[B3PW91] rhombohedral KNbO3: calculated bandgap = 3.70 eV
[PET-OMat-S (machine-learned potential)] ZnNiO2 (zinc nickel oxide) [Pmmm]: mean atomic volume = 9.8 A^3/atom
[PBEsol] Pb3Si2C3 [Fmm2]: ρ = 7.745 g cm⁻³, average nearest-neighbour interatomic distance = 2.085 Å, lattice parameter a = 6.223 Å, lattice constant b = 7.588 Å, unit-cell parameter c = 12.96 Å, avg. NN distance at the Pb site (4 neighbors) = 2.786 Å
[r2SCAN] Cu3AgCd2Si2O4Te4 [C2]: mean atomic volume = 23.3 A^3/atom
[HSE06] Cu3TaS3Te [R3m], +2% uniaxial strain along [1-100], other dimensions held: CBM effective mass = 1.08 m₀
[r2SCAN] GaBAs2 [P-4m2]: θD^el = 466.1 K
[PET-MAD-S 1.6 (machine-learned potential)] La5PAs4 [Immm]: shear modulus (VRH average) = 45.01 GPa, Hill Young's modulus EH = 108.4 GPa, ν_VRH = 0.204, polycrystalline longitudinal sound velocity = 4.523 km s⁻¹, isotropic aggregate VS = 2.757 km s⁻¹, θD^el = 295.9 K
[MACE-MPA-0 (machine-learned potential)] Cr4RuIr4 intermetallic [Imm2]: shear modulus (VRH average) = 149.8 GPa, Hill Young's modulus EH = 372.3 GPa, ν_VRH = 0.243, polycrystalline longitudinal sound velocity = 5.448 km s⁻¹, isotropic aggregate VS = 3.175 km s⁻¹, θD^el = 441.6 K
[PBEsol] Th2NAsO [Cm]: mean atomic volume = 19.4 A^3/atom
[PBEsol] U2Fe3Ge [P63/mmc]: lattice parameter a = 5.121 Å, unit-cell parameter c = 7.404 Å, ρ = 14.14 g cm⁻³, average nearest-neighbour interatomic distance = 2.491 Å; vs lab value: a = 5.187, c = 7.85 Å
[r2SCAN+D3(BJ)] C3H6N8O [P2_1/c], 2 GPa: longest N bond length in the first coordination shell = 1.384 Å, relative volume change = -8.300 %
[PBEsol] Co6Fe3Al2In intermetallic [Immm], uniaxial [100] strain of -2.25%, laterally clamped: average DOS within approximately ±0.4 eV of the Fermi level = 0.509 states/eV per atom, DOS spin polarization near EF = -14.45 %, largest local spin magnetic moment μ_spin = 2.766 μ_B, ΔE vs. the undeformed cell = 7.038 meV per atom, σ (uniaxial, tension positive) = -8.712 GPa
[B3PW91] LiSr2CuO4 [P4/mmm], on the lattice of LiSr2AgO4: calculated direct band gap = 2.471 eV
[PBEsol+DMFT] Co2IrNi3Ga2 intermetallic [P-4m2], ε_biax = -0.75% in the (001) plane: maximum long-time d-shell magnetic moment in the paramagnetic phase = 1.064 μ_B, largest instantaneous d-shell magnetic moment = 1.666 μ_B, quasiparticle mass enhancement 1/Z = 2.270
[r2SCAN] Ba2ScBiSn2O9 [Cmmm]: energy at which optical absorption first reaches 10 per micrometre = 3.294 eV, R at 589 nm = 17.06 %, refractive index n (λ = 589 nm) = 2.407, k (589 nm) = 0.000, refractive index n (λ = 193 nm) = 1.965, k (193 nm) = 0.679
[r2SCAN] BiTe (bismuth telluride) [Fm-3m]: formation energy from the elements = -0.05 eV atom⁻¹; vs lab value: BiTe (P-3m1): formation enthalpy -34 kJ/mol, or -0.1762 eV/atom (298 K, EMF of concentration cells)